Relaxed structures from a DFT study of interstitial C in Sc2O3 (Ia-3)

They can include metastable forms and reference structures, such as a clean host or a free molecule. Learned potentials proposed many of the starting structures, and made any amorphous part.

A periodic cell (CO48Sc32, charge -2), relaxed in DD-RSH-CAM with forces of up to 0.12 eV/Å left:
81
Lattice="0 0 -9.8336 0 9.8336 0 9.8336 0 0" pbc="T T T"
Sc 7.354 2.083 -9.832
Sc 2.414 2.813 -9.824
Sc 9.813 4.927 -9.793
O 3.543 1.284 -8.915
O 6.275 3.608 -8.896
O 1.368 6.212 -8.87
O 8.435 8.521 -8.901
O 5.836 6.274 -8.55
O 3.974 8.425 -8.558
O 6.199 0.923 -8.47
O 8.87 1.378 -8.549
O 0.91 3.537 -8.511
O 3.607 3.961 -8.456
O 1.291 8.856 -8.47
O 8.514 5.871 -8.421
Sc 4.916 2.439 -7.739
Sc 9.825 7.381 -7.714
Sc 2.096 4.917 -7.373
Sc 7.016 4.897 -7.372
Sc 2.816 9.821 -7.405
Sc 7.722 9.821 -7.379
Sc 9.832 2.428 -7.016
Sc 4.91 7.36 -7.033
O 1.309 0.932 -6.447
O 4.023 1.333 -6.259
O 8.543 3.968 -6.284
O 3.635 5.849 -6.316
O 6.203 8.867 -6.323
O 5.881 3.518 -6.222
O 0.943 6.299 -6.203
O 8.86 8.423 -6.237
O 8.385 1.282 -5.934
O 1.39 3.646 -5.903
O 6.321 6.206 -5.886
O 3.529 8.514 -5.875
Sc 2.454 2.117 -4.976
Sc 0.042 0.039 -4.889
Sc 7.416 2.791 -4.9
Sc 0.009 4.882 -4.894
Sc 4.951 4.91 -4.917
Sc 2.456 7.002 -4.91
Sc 7.396 7.725 -4.929
Sc 4.918 9.814 -4.933
O 3.682 3.627 -4.065
O 6.324 1.276 -3.981
O 8.453 6.216 -3.983
O 1.395 8.465 -3.963
C 0.849 1.433 -3.708
O 3.687 0.881 -3.566
O 8.841 3.612 -3.585
O 3.962 6.271 -3.628
O 5.851 8.421 -3.635
O 6.233 3.97 -3.532
O 1.289 5.815 -3.538
O 8.518 8.848 -3.525
O 1.604 2.496 -3.169
Sc 4.913 2.433 -2.855
Sc 0.004 7.376 -2.821
Sc 2.086 0.049 -2.498
Sc 2.759 4.783 -2.513
Sc 7.718 4.931 -2.459
Sc 7.027 9.815 -2.466
Sc 4.882 7.351 -2.118
Sc 9.789 2.495 -2.038
O 6.183 5.852 -1.382
O 3.625 8.857 -1.379
O 8.477 0.916 -1.336
O 5.836 1.364 -1.308
O 3.957 3.497 -1.319
O 8.863 6.312 -1.283
O 0.928 8.44 -1.298
O 1.294 4.099 -1.22
O 3.51 6.176 -0.96
O 8.399 3.645 -0.902
O 6.288 8.519 -0.95
O 1.327 1.292 -0.836
Sc 4.885 4.899 -0.025
Sc 7.355 7.015 0
Sc 2.44 7.708 -0.029
Sc 4.9 9.819 -0.028
Sc 9.819 9.823 -0.006
